Computed values

Ag2ZnSnS4 in C2221 by r2SCAN => crystallographic density Dx 4.55 g/cm^3, energy relative to the most stable decomposition products 49 meV per atom, E_coh 3.24 eV atom⁻¹; vs measured: Ag2ZnSnS4 (pirquitasite, I-4): density = 4.822 g/cm³ (calculated from X-ray cell, X-ray diffraction)
NiPd3O8 in R-3m, temperature: 300, mass of: Ni, mass: 72.6 by Boltzmann equation in r2SCAN, with Ni's mass set to 72.6 => r2SCAN Boltzmann-transport lattice thermal conductivity κ_lat at room temperature, averaged over x, y and z, with the mass of one element artificially changed 78.54 W/(m K), phonon thermal conductivity κph in the highest-κ direction at room temperature, from the Boltzmann equation with r2SCAN and a modified mass for one element 78.67 W/(m K), lattice thermal conductivity along the least conductive direction at room temperature (BTE, r2SCAN, one element's atomic mass modified) 78.28 W/(m K), ratio of maximum to minimum directional lattice thermal conductivity at room temperature from the Boltzmann transport equation with r2SCAN and an altered atomic mass for one element 1.01, isotopically pure average lattice thermal conductivity at room temperature (r2SCAN, BTE, one element's mass changed) 89.78 W/(m K), mean phonon Γ/ω at room temperature (r2SCAN BTE, atomic mass of one species altered) 0.20 %
V2O5 in Cc by r2SCAN+D4 => bulk modulus 38 GPa; vs measured: V2O5 (Pmmn): bulk modulus = 50 GPa
Cs2Ni2Cr3O12 in P213, temperature: 300 by Boltzmann equation in PET-OMat, on a structure that the potential relaxed and DFT didn't => relative coherence contribution to the lattice thermal conductivity at room temperature (BTE, machine-learned potential) 41.43 %, proportion of heat-carrying phonon scattering due to 4-phonon interactions at room temperature (Peierls-Boltzmann equation, machine-learning force field) 8.3 %, phonon mean-free-path at a normalised accumulated thermal conductivity of 0.5 at room temperature (Peierls–Boltzmann equation, ML interatomic potential) 26.7 nm, lattice contribution to the a-axis thermal conductivity at room temperature (MLFF + BTE) 1.02 W/(m K), κph,b (300 K, MLIP + BTE) 1.02 W/(m K), lattice contribution to the c-axis thermal conductivity at room temperature from Boltzmann transport theory with a machine learning potential (MLP) 1.02 W/(m K)
orthorhombic SiS2 in Ibam by ensemble Monte Carlo (on r2SCAN's valleys corrected by HSE06) (remark: with couplings borrowed from higher states) => percentage fall in electron velocity from its maximum on doubling the field 11 %, peak drift velocity vp of electrons 0.88 10⁷ cm/s, applied field needed to bring electrons to 90% of their highest drift velocity 270 kV/cm, electron drift mobility in the field direction from Monte Carlo simulation 96 cm2/V·s, average electron energy at 100 kV/cm 0.054 eV, transient electron drift velocity averaged over the initial 50 nm at 100 kV/cm 0.53 10⁷ cm/s
ordered MnCo2Ge0.5Si0.5 in R-3m by r2SCAN => crystallographic density Dx 8.30 g/cm^3, energy relative to the most stable decomposition products 2 meV per atom, E_coh 4.60 eV atom⁻¹, Fermi-level density of states 0.28 per eV per atom
LiNi6O7 in R-3 by r2SCAN => volume per atom 8.8 Å³/atom
SrTa3O8 in Amm2 by r2SCAN => reflectance contrast between polarisations at 633 nm 36 points, mean imaginary relative permittivity ε″ due to interband transitions in the 800–2500 nm range 0.8, spectrally averaged (700–1350 nm) volume-normalised absorption of a small nanosphere in water 16.2 μm² per μm³, spectrally averaged (400–700 nm) volume-normalised absorption of a small nanosphere in water 6.5 μm² per μm³
Tl3TaSe4 in I-43m by r2SCAN+rVV10 => volume per atom 30.5 Å³/atom
MgTa3O8 in Immm by r2SCAN => reflectance contrast between polarisations at 633 nm 3 points, mean imaginary relative permittivity ε″ due to interband transitions in the 800–2500 nm range 1.3, spectrally averaged (700–1350 nm) volume-normalised absorption of a small nanosphere in water 9.4 μm² per μm³, spectrally averaged (400–700 nm) volume-normalised absorption of a small nanosphere in water 1.8 μm² per μm³
CaZnGaAs2 in R-3m, temperature: 300 by Boltzmann equation in PET-MAD, on a structure that the potential relaxed and DFT didn't => relative coherence contribution to the lattice thermal conductivity at room temperature (BTE, machine-learned potential) 5.21 %, proportion of heat-carrying phonon scattering due to 4-phonon interactions at room temperature (Peierls-Boltzmann equation, machine-learning force field) 5.6 %, phonon mean-free-path at a normalised accumulated thermal conductivity of 0.5 at room temperature (Peierls–Boltzmann equation, ML interatomic potential) 30.6 nm, lattice contribution to the a-axis thermal conductivity at room temperature (MLFF + BTE) 4.62 W/(m K), κph,b (300 K, MLIP + BTE) 4.62 W/(m K), lattice contribution to the c-axis thermal conductivity at room temperature from Boltzmann transport theory with a machine learning potential (MLP) 3.48 W/(m K)
Mn2Co4InSn (01-15) in R-3m by r2SCAN => surface energy per unit area 1.78 J/m2
TlRaO3 in Pm-3m by r2SCAN, Reuss's bound at 300 K => BR (300 K, r2SCAN) 93.2 GPa
Ge3P7Se3 in P21 by r2SCAN+rVV10 => formation energy per atom -0.08 eV atom⁻¹
LaAcO2Te in Pmmn by r2SCAN+rVV10 => computed Eg 2.48 eV
Cs5As6I in P-6m2 by HSE06 => computed smallest direct gap 0.44 eV
IrOs2Te6 in Pnma, compare: mixture by RPBE against the same mixture relaxed again => RPBE reaction energy for formation from the competing phases 13 meV per atom
Sr2TeF2 (103) in I4/mmm by r2SCAN => ionisation energy 3.41 eV
rock-salt ZrN in Fm-3m by r2SCAN, from the optical spectrum => ħω_p (Drude) 8.89 eV; vs measured: ZrN (Fm-3m): plasma energy = 7.35 eV (film, 295 K, Drude-Lorentz fit to published optical spectra)
NaAg2 in Fd-3m by revTPSS => volume per atom 20.3 Å³/atom; vs measured: volume = 20.72 Å³/atom (diffraction)
ordered Hg0.25Zn0.75Te (230) in Pmn21 by r2SCAN+rVV10 => surface energy per unit area 0.34 J/m2
YHf3C4 in Pm-3m, (111) surface by r2SCAN => surface energy per unit area 2.00 J/m2
Pt2S3 in R-3m by r2SCAN+rVV10 => formation energy per atom -0.40 eV atom⁻¹
n = 2 Ruddlesden–Popper Sr3Ti2O7 by HSE06, on the structure from r2SCAN => high-frequency dielectric constant (HSE06) 4.51; vs measured: electronic permittivity = 4.7 (powder, infrared reflectivity fit)